| Formula | Symmetry | System | experimental value | Method | Remark | Calculated band gap [eV] |
|---|---|---|---|---|---|---|
| hexagonal Na1 Nb1 S2 | P6_3/mmc, no. 194 | - | - | HSEsol | - | 1.07 |
| cubic Au1 Br6 Cs2 Sb1 | Fm-3m, no. 225 | - | - | HSE06 | - | 0.29 |
| orthorhombic B4 O1 Ti4 | Pmmm, no. 47 | no spin | - | r²SCAN | - | 0.00 |
| SrCdHf2O6 | R3 | - | - | HSE06 | - | 5.19 |
| sulvanite-type copper tantalum sulfide | - | - | band gap = 2.75 eV (powder, optical measurement) | r2SCANh | - | 2.78 |
| orthorhombic Mg2 Ni1 Y1 | Cmcm, no. 63 | - | - | PBE | - | 0.00 |
| Ni9Se2S6 | I4/mmm | - | - | PBE | - | 0.00 |
| tetragonal Br4 In1 La1 | I4_1/amd, no. 141 | start: r²SCAN | - | GW (G0W0 from r2SCAN) | - | 4.14 |
| tetragonal Ba1 Cs1 Sb1 | P4/nmm, no. 129 | - | - | r²SCAN | - | 1.45 |
| orthorhombic Al1 Ca3 Sb3 | Cmce, no. 64 | - | Al1 Ca3 Sb3 (Pnma): band gap = 0.65 eV | HSE06 | - | 0.94 |
| Ruddlesden–Popper Sr3V2O7 | I4/mmm | - | - | r2SCAN+U | - | 0.46 |
| calcium ferrite-type CaAl2O4 | Pnma, no. 62 | - | - | DD-r2SCANH | - | 8.44 |
| Cd3V2O8 | C2/m | - | - | HSE06 | - | 3.94 |
| tetragonal Mg2 N5 S2 Sm3 | P4/nmm, no. 129 | - | - | r2SCAN+rVV10 | 4f levels left out | 0.21 |
| orthorhombic ordered BaMg1.5Cd0.5As2 | C222, no. 21 | - | - | r2SCAN+rVV10 | - | 0.81 |
| rhombohedral carbon nitride | R3m, no. 160 | - | - | r2SCAN+rVV10 | - | 1.43 |